First-principles data

* AlTiZnGa (space group Pmmm, No. 47): mBEEF volume 14.9 Å³ per atom
* WNi2 (space group P6/mmm, No. 191): hybrid DFT (HSE06) volume 12.0 Å³ per atom
* K2InBr5 (space group C2, No. 5): DFT (r2SCAN) volume 40.3 Å³ per atom
* Ga5AlSb5As (space group P3m1, No. 156): DFT (LDA) volume 27.2 Å³ per atom
* MnFeZn4 (space group P4/mmm, No. 123), +1.6% [100] uniaxial strain: DFT (PBEsol) volume 12.8 Å³ per atom
* SrPdZnGa2 (space group I-4m2, No. 119): GAM volume 21.8 Å³ per atom
* InGa3NAs3 (space group Pm, No. 6), +2% isotropic strain within the (010) plane: DFT (PBEsol) volume 21.0 Å³ per atom
* Bi2O3 (space group R3m, No. 160): rev-vdW-DF2 volume 19.2 Å³ per atom [experiment: Bi2O3 (P-421c): volume 16.91 Å³/atom (diffraction)]